DFT results

Crystal	Symmetry	System	expt.	Functional	Result
orthorhombic Co2Al	Pnma	double counting: fixed, bands: r2scan, kelvin: 600	-	r2SCAN+DMFT at 600 K with a fixed double counting, paramagnetic	paramagnetic DMFT band gap 0.0 eV; largest long-lived local moment of the paramagnet along a single axis from dynamical mean-field theory 0.35 μ_B; largest unscreened (instantaneous) local moment along one axis within DMFT 1.43 μ_B
tetragonal CoRu3Ga4	P4/mmm	-	-	PBEsol+DMFT at 600 K with a fixed double counting, paramagnetic	paramagnetic DMFT band gap 0.0 eV; m*/m_band (DMFT) 1.28; Sommerfeld coefficient γ per formula unit from DMFT 21.6 mJ/(mol K²); largest unscreened (instantaneous) local moment along one axis within DMFT 1.45 μ_B; largest long-lived local moment of the paramagnet along a single axis from dynamical mean-field theory 0.22 μ_B
AlB2-type CrB2	P6/mmm	j: 0.53, double counting: fixed, bands: r2scan, kelvin: 600	CrB2 (P6/mmm): band gap = 0 eV (a metal, no gap)	r2SCAN+DMFT at 600 K with J = 0.53 eV and a fixed double counting, paramagnetic	paramagnetic DMFT band gap 0.0 eV; largest long-lived local moment of the paramagnet along a single axis from dynamical mean-field theory 0.72 μ_B; largest unscreened (instantaneous) local moment along one axis within DMFT 1.95 μ_B
cubic Co6PdPt	Fm-3m	double counting: fixed, bands: r2scan, kelvin: 600	-	r2SCAN+DMFT at 600 K with a fixed double counting, paramagnetic	paramagnetic DMFT band gap 0.0 eV; largest long-lived local moment of the paramagnet along a single axis from dynamical mean-field theory 0.76 μ_B; largest unscreened (instantaneous) local moment along one axis within DMFT 1.60 μ_B
CrCoRuSi	F-43m	j: 0.5, double counting: fixed, bands: r2scan, kelvin: 600	-	r2SCAN+DMFT at 600 K with J = 0.5 eV and a fixed double counting, paramagnetic	paramagnetic DMFT band gap 0.0 eV; largest long-lived local moment of the paramagnet along a single axis from dynamical mean-field theory 1.39 μ_B; largest unscreened (instantaneous) local moment along one axis within DMFT 2.26 μ_B
tetragonal Mo2CrB2	P4/mbm	double counting: fixed, bands: r2scan, kelvin: 600	-	r2SCAN+DMFT at 600 K with a fixed double counting, paramagnetic	paramagnetic DMFT band gap 0.0 eV; m*/m_band (DMFT) 1.23; Sommerfeld coefficient γ per formula unit from DMFT 8.6 mJ/(mol K²); largest long-lived local moment of the paramagnet along a single axis from dynamical mean-field theory 0.29 μ_B; largest unscreened (instantaneous) local moment along one axis within DMFT 1.87 μ_B
orthorhombic YCr2Fe2Al8	Fmmm	double counting: fixed, bands: pbesol, kelvin: 600	-	PBEsol+DMFT at 600 K with a fixed double counting, paramagnetic	paramagnetic DMFT band gap 0.0 eV; m*/m_band (DMFT) 2.60; Sommerfeld coefficient γ per formula unit from DMFT 111.8 mJ/(mol K²); DMFT persistent local moment 1.54 μ_B; equal-time local moment from DMFT 2.5 μ_B
ThFe2AlC	Cmcm	double counting: fixed, bands: pbesol, kelvin: 600	-	PBEsol+DMFT at 600 K with a fixed double counting, paramagnetic	paramagnetic DMFT band gap 0.0 eV; m*/m_band (DMFT) 2.50; Sommerfeld coefficient γ per formula unit from DMFT 55.7 mJ/(mol K²); largest long-lived local moment of the paramagnet along a single axis from dynamical mean-field theory 1.00 μ_B; largest unscreened (instantaneous) local moment along one axis within DMFT 2.02 μ_B
orthorhombic Pd9Pb	Cmmm	u: 4.5, double counting: fixed, bands: r2scan, kelvin: 600	-	r2SCAN+DMFT at 600 K with U = 4.5 eV and a fixed double counting, paramagnetic	paramagnetic DMFT band gap 0.0 eV; m*/m_band (DMFT) 1.20; largest long-lived local moment of the paramagnet along a single axis from dynamical mean-field theory 0.10 μ_B; largest unscreened (instantaneous) local moment along one axis within DMFT 0.68 μ_B
TiCo7	Fm-3m	double counting: fixed, bands: pbesol, kelvin: 600	-	PBEsol+DMFT at 600 K with a fixed double counting, paramagnetic	paramagnetic DMFT band gap 0.0 eV; m*/m_band (DMFT) 1.90; Sommerfeld coefficient γ per formula unit from DMFT 56.2 mJ/(mol K²); largest long-lived local moment of the paramagnet along a single axis from dynamical mean-field theory 0.60 μ_B; largest unscreened (instantaneous) local moment along one axis within DMFT 1.62 μ_B
tetragonal TiTa2Co9	P4/mmm	double counting: fixed, bands: r2scan, kelvin: 600	-	r2SCAN+DMFT at 600 K with a fixed double counting, paramagnetic	paramagnetic DMFT band gap 0.0 eV; m*/m_band (DMFT) 1.42; largest long-lived local moment of the paramagnet along a single axis from dynamical mean-field theory 0.19 μ_B; largest unscreened (instantaneous) local moment along one axis within DMFT 1.58 μ_B
tetragonal TaVFe2SnSb	P-4m2	double counting: fixed, bands: r2scan, kelvin: 600	-	r2SCAN+DMFT at 600 K with a fixed double counting, paramagnetic	paramagnetic DMFT band gap 0.0 eV; largest long-lived local moment of the paramagnet along a single axis from dynamical mean-field theory 0.51 μ_B; largest unscreened (instantaneous) local moment along one axis within DMFT 1.85 μ_B